We ran DFT-r2SCAN on cubic MnV2O4 (remark: not the ground state) and found that its ρ_calc is 4.794 g/cm3, its average nearest-neighbor distance ⟨d_NN⟩ is 2.017 Å, its a is 8.489 Å and its average distance from the Mn site to its 4 nearest neighbors is 2.013 Å. Experimentally, it has a density of 4.7 g/cm³ (cubic spinel, pycnometry) and a = 8.522 Å (cubic spinel, 298 K).
When Na2CuSnCl6 (space group R3) is calculated with vdW-DF2, the DOS near E_F (about ±0.2 eV) is 0.309 states/eV per atom.
When galena (PbS) (space group Fm-3m) (applied [110]–[001] shear of +1.5%) is calculated with r2SCAN+rVV10, the average nearest-neighbor distance ⟨d_NN⟩ is 2.971 Å, the d_min(Pb–first shell) is 2.971 Å and the first-shell Pb bond distance (max.) is 2.971 Å.
We ran PET-OMat-S (machine-learned potential) on MnPd (space group Cmmm) (remark: not the ground state) and found that its lowest zone-center optical phonon frequency (negative if imaginary) is 66.95 1/cm.
We ran DFT-r2SCAN on RbKCdTe2 (space group I-4m2) and found that its reciprocal of the direction-averaged inverse hole effective mass is 0.704 m0.
When MgAg2SnS4 (space group P-42m) ((001) in-plane biaxial strain of -3%, no out-of-plane cell relaxation) is calculated with DFT-PBEsol, the calculated E_g^dir is 0.518 eV.
We ran DFT-HSE06 on TiMo2Sb (space group Ama2) (remark: doubtful: it includes the strain energy of another functional's geometry) and found that its E_f is -0.28 eV atom⁻¹.
We ran DFT-r2SCAN on B1 MgO and found that its v_L (polycrystal) is 9.912 km/s, its v_t (polycrystal) is 6.187 km/s and its Debye characteristic temperature from elastic data is 967.5 K. Experimentally, it has a longitudinal speed of sound of 9.71 km/s (rock salt, polycrystal), a transverse speed of sound of 6.041 km/s (periclase, single crystal, 298 K, isotropic average from single-crystal data) and a Debye temperature of 942 K (from elastic constants, from Voigt-Reuss-Hill speeds of measured elastic constants).